Simulation summary

DFT (PBEsol) gives RbKAuAs (Ama2) (remark: without LO-TO splitting) a highest phonon wavenumber at q = 0 (without LO–TO splitting) of 212 cm-1.

EAM (force field) gives tetragonal Au<sub>4</sub>Cu (I4/mmm, No. 139) (remark: without LO-TO splitting) a highest phonon wavenumber at q = 0 (without LO–TO splitting) of 178 cm-1.

DFT (PBEsol) predicts that tetragonal TiNb<sub>4</sub>C<sub>4</sub> (I4/m, No. 87) (remark: without LO-TO splitting) has a highest phonon wavenumber at q = 0 (without LO–TO splitting) of 725 cm-1.

DFT (PBEsol) predicts that orthorhombic copper indium sulfide (Pnma, No. 62) (remark: without LO-TO splitting) has a highest phonon wavenumber at q = 0 (without LO–TO splitting) of 360 cm-1. Experiment gives CuInS2 (I-42d) a highest zone-centre phonon of 328 cm⁻¹ (infrared spectroscopy).

DFT (PBEsol) predicts that Hg2Zn2S3Te (P3m1) (remark: without LO-TO splitting) has a highest phonon wavenumber at q = 0 (without LO–TO splitting) of 317 cm-1.

EAM (force field) predicts that monoclinic Ag<sub>8</sub>Al<sub>3</sub> (C2/m, No. 12) (remark: without LO-TO splitting) has a highest phonon wavenumber at q = 0 (without LO–TO splitting) of 240 cm-1.

PET-OMAD-S (machine-learned potential) gives La6NSe3S2 (C2/m) (remark: without LO-TO splitting) a highest phonon wavenumber at q = 0 (without LO–TO splitting) of 246 cm-1.

DFT (PBEsol) predicts that tetragonal YSc<sub>4</sub>Ir<sub>5</sub> (P4/mmm, No. 123) (remark: without LO-TO splitting) has a highest phonon wavenumber at q = 0 (without LO–TO splitting) of 335 cm-1.

DFT (PBEsol) predicts that rhombohedral Pb<sub>2</sub>CdSnSe<sub>4</sub> (R3m, No. 160) (remark: without LO-TO splitting) has a highest phonon wavenumber at q = 0 (without LO–TO splitting) of 157 cm-1.

DFT (PBEsol) predicts that monoclinic RbMgMnCl<sub>6</sub> (C2, No. 5) (remark: without LO-TO splitting) has a highest phonon wavenumber at q = 0 (without LO–TO splitting) of 357 cm-1.

r²SCAN+rVV10 gives trigonal InSnCrF<sub>6</sub> (P3, No. 143) (remark: doubtful; without LO-TO splitting) a highest phonon wavenumber at q = 0 (without LO–TO splitting) of 550 cm-1.

SevenNet-l3i5 (machine-learned potential) predicts that hexagonal CaPtP (P6<sub>3</sub>/mmc, No. 194) (remark: without LO-TO splitting) has a highest phonon wavenumber at q = 0 (without LO–TO splitting) of 244 cm-1.

PET-OMat-S (machine-learned potential) gives Ti5Co3Al2 (P4/mmm) (remark: without LO-TO splitting) a highest phonon wavenumber at q = 0 (without LO–TO splitting) of 306 cm-1.

MACE-MPA-0 (machine-learned potential) gives monoclinic Sc<sub>2</sub>Ni<sub>2</sub>Si (C2/c, No. 15) (remark: without LO-TO splitting) a highest phonon wavenumber at q = 0 (without LO–TO splitting) of 328 cm-1.

DFT (PBEsol) gives tetragonal Hf<sub>2</sub>Ti<sub>4</sub>In<sub>2</sub>C (I4/mmm, No. 139) (remark: without LO-TO splitting) a highest phonon wavenumber at q = 0 (without LO–TO splitting) of 596 cm-1.

DFT (PBEsol) gives Co2PtPd (P4/nmm) (remark: without LO-TO splitting) a highest phonon wavenumber at q = 0 (without LO–TO splitting) of 279 cm-1.

DFT (PBEsol) gives tetragonal Na<sub>2</sub>HgSnSe<sub>4</sub> (I-4, No. 82) (remark: without LO-TO splitting) a highest phonon wavenumber at q = 0 (without LO–TO splitting) of 230 cm-1.

DFT (PBEsol) gives cubic SrMgLaIn (F-43m, No. 216) (remark: without LO-TO splitting) a highest phonon wavenumber at q = 0 (without LO–TO splitting) of 176 cm-1.

EAM (force field) gives rhombohedral Fe<sub>2</sub>Co<sub>2</sub>Ni (R3m, No. 160) (remark: without LO-TO splitting) a highest phonon wavenumber at q = 0 (without LO–TO splitting) of 288 cm-1.

SevenNet-0 (machine-learned potential) gives tetragonal BaRh<sub>2</sub>GaAs (I4mm, No. 107) (remark: without LO-TO splitting) a highest phonon wavenumber at q = 0 (without LO–TO splitting) of 224 cm-1.

PET-OMAD-S (machine-learned potential) predicts that orthorhombic TiPSe (Immm, No. 71) (remark: without LO-TO splitting) has a highest phonon wavenumber at q = 0 (without LO–TO splitting) of 361 cm-1.

DFT (PBEsol) gives monoclinic Au<sub>2</sub>Pd<sub>3</sub>Sn<sub>2</sub> (C2/m, No. 12) (remark: without LO-TO splitting) a highest phonon wavenumber at q = 0 (without LO–TO splitting) of 176 cm-1.

MEAM (force field) predicts that orthorhombic FeCoNi<sub>3</sub> (Cmcm, No. 63) (remark: without LO-TO splitting) has a highest phonon wavenumber at q = 0 (without LO–TO splitting) of 301 cm-1.

MACE-MPA-0 (machine-learned potential) predicts that rhombohedral LiLa<sub>2</sub>TaO<sub>6</sub> (R-3, No. 148) (remark: without LO-TO splitting) has a highest phonon wavenumber at q = 0 (without LO–TO splitting) of 737 cm-1.